DFT results

With DFT (LDA), we obtain for Pt2Al3 (P-3m1) a cell volume per atom of 15.5 Å^3/atom. Calculations on La2NiSn (R3m) with DFT-HSE06 yield an average DOS within approximately ±0.2 eV of the Fermi level of 0.513 states/eV per atom and a ⟨v_F⟩ of 3.382 10⁵ m/s. Calculations on Bi2WO6 (No. 41) (-2.25% uniaxial strain along [010]) with DFT-PBEsol (remark: without LO-TO splitting) yield a maximum zone-center phonon frequency (no LO-TO splitting) of 968 cm^-1. Experimentally, unstrained Bi2WO6 (orthorhombic Aurivillius, Pca21) has a highest zone-centre phonon of 816 cm⁻¹ (powder, 300 K, Raman). With rVV10, we obtain for BiAs3S2Te4 (No. 160) a cell volume per atom of 27.7 Å^3/atom. With EV93, we obtain for CaLa2TiO6 (No. 146) (remark: doubtful) a hole effective mass (harmonic mean over directions) of 2.450 m₀. With DFT-PBEsol, we obtain for HfTiAl6 (No. 123) a min. optical phonon freq. at Γ (imag. as negative) of 136.7 cm^-1, a phonon contribution to the basal-plane electrical resistivity at 300 K of 10.03 μΩ-cm, a phonon-induced electrical resistivity in the c direction at 300 K of 10.25 μΩ-cm, an EPC constant λ of 0.359 and an electron MFP at 300 K of 9.552 nm. Calculations on zinc-blende CdSe (F-43m) with DFT-r2SCAN yield a computed band-gap energy of 1.02 eV. Experiment gives CdSe (F-43m) a band gap of 1.7 eV (zincblende, 300 K). Calculations on CsMgBeCl5 (P1) with r2SCAN0 yield a computed band-gap energy of 7.88 eV. With PET-OMat-S+D3(BJ) (machine-learned potential), we obtain for Cs3KAg2Sb2 (No. 6) a ΔH_f of -0.35 eV atom⁻¹. Calculations on CoNiAgIr (No. 25) (-1% uniaxial strain along [010]) with PBEsol+DMFT yield a largest lasting magnetic moment of any d shell in the paramagnetic regime of 1.179 μ_B, a max. instantaneous d moment of 1.763 μ_B and a mass enhancement factor of 2.568. With DFT-r2SCAN, we obtain for Ga5N3O3 (No. 25) a computed band-gap energy of 2.20 eV. Calculations on LaYGaAl (No. 216) with PET-OMAD-S (machine-learned potential) yield a cell volume per atom of 24.0 Å^3/atom. Calculations on Cu3TaS3Te (No. 160) with DFT-PBEsol yield a min. optical phonon freq. at Γ (imag. as negative) of 80.01 cm^-1, an average ε_∞ of 7.437, a static refractive index n(0) averaged over directions of 2.727 and a Δn (n_e − n_o) of 0.040. With HISS, we obtain for TaMo2 (No. 227) a polycrystalline Poisson's ratio ν (Hill average) of 0.376, a v_L (polycrystal) of 5.445 km s⁻¹, a speed of sound (shear waves, polycrystal) of 2.425 km s⁻¹ and a Debye temperature derived from elastic moduli of 318.9 K. With PET-OMat-S (machine-learned potential), we obtain for RhAl3 (No. 59) a min. optical phonon freq. at Γ (imag. as negative) of 104.4 cm^-1. Calculations on YScPdAg (No. 38) with DFT-PBEsol yield a min. optical phonon freq. at Γ (imag. as negative) of 81.18 cm^-1.